- orthorhombic Cd₂Hg₃S₃Se₂ (space group Imm2): Stillinger-Weber (force field) atomic volume 26.1 A^3/atom
- orthorhombic Be₂SbN₃ (space group Cmc2₁), pressurized to 10 GPa: DFT (r2SCAN) atomic volume 9.2 A^3/atom
- monoclinic RbPbSbBr₂Cl₄ (space group C2): vdW-DF3-opt1 atomic volume 34.9 A^3/atom
- orthorhombic InAlO₃ (space group Cmc2₁): DFT (LDA) atomic volume 11.8 A^3/atom
- tetragonal ScZrCuZn (space group P4mm): r²SCAN+D3(BJ) atomic volume 17.4 A^3/atom
- monoclinic Ca₄TeSI₂ (space group P2/m): r²SCAN+D3(BJ)-ATM+SOC atomic volume 29.5 A^3/atom
- TaMnIrAl (space group F-43m), +0.75% uniaxial strain along [111]: MACE-MPA-0 (machine-learned potential) atomic volume 14.3 A^3/atom
- cubic Zn₂Si (space group Fm-3m): DFT (LDA) atomic volume 15.8 A^3/atom
- monoclinic TeOSe (space group P2₁/m): BEEF-vdW (remark: doubtful: it relaxed to a cell whose proportions differ from the given one's by over 8%) atomic volume 24.9 A^3/atom
- orthorhombic In₂Ga₂AlAs₅ (space group Imm2): r²SCAN+D3(BJ)-ATM atomic volume 24.6 A^3/atom
- InS (space group Pnnm): DFT (LDA) (remark: doubtful: it relaxed to a cell whose proportions differ from the given one's by over 8%) atomic volume 22.2 A^3/atom [expt.: volume 23.29 Å³/atom (diffraction)]
- trigonal Ni₂Ga₂Sn (space group P-3m1): PET-OMat-S (machine-learned potential) atomic volume 15.7 A^3/atom
- tetragonal Zr₂NbTe₂ (space group I4/mmm): rVV10 atomic volume 25.3 A^3/atom
- ScTaO4 (space group I41md): DFT (r2SCAN) atomic volume 11.9 A^3/atom
- davemaoite (CaSiO₃) (space group Pm-3m), +2% uniaxial strain parallel to [001]: DFT (r2SCAN) atomic volume 9.2 A^3/atom [expt.: unstrained CaSiO3 (P-1): volume 13.36 Å³/atom (diffraction)]
- C49 ZrSi₂: PET-OMat-S (machine-learned potential) atomic volume 16.8 A^3/atom [expt.: volume 16.79 Å³/atom (diffraction)]
- antiperovskite K₃OI: hybrid DFT (HSE06) atomic volume 30.3 A^3/atom [expt.: volume 29.49 Å³/atom (diffraction)]
- LaVO4 (space group I41/a), at 1.5 GPa: DFT (r2SCAN) atomic volume 13.3 A^3/atom [expt.: LaVO4 (P21/c) at ambient pressure: volume 13.90 Å³/atom (293 K, diffraction)]
- tetragonal ScCuSe₂ (space group P-42₁m): DFT-PBEsol atomic volume 19.4 A^3/atom
- hexagonal Mg₃ZnO₄ (space group P-6m2), pressurized to 3 GPa: DFT-PBEsol atomic volume 10.9 A^3/atom
- orthorhombic PdB (space group Cmcm): DFT (r2SCAN) atomic volume 10.4 A^3/atom
- NaZn2AlO4 (space group I-42m): DFT (r2SCAN) atomic volume 11.8 A^3/atom
- YCd2 (space group P6/mmm): DFT (r2SCAN) atomic volume 24.3 A^3/atom [expt.: YCd2 (P-3m1): volume 24.09 Å³/atom (diffraction)]
- monoclinic NbOClBr₂ (space group C2), -1.6% uniaxial strain parallel to [100]: r²SCAN+D3(BJ) atomic volume 24.9 A^3/atom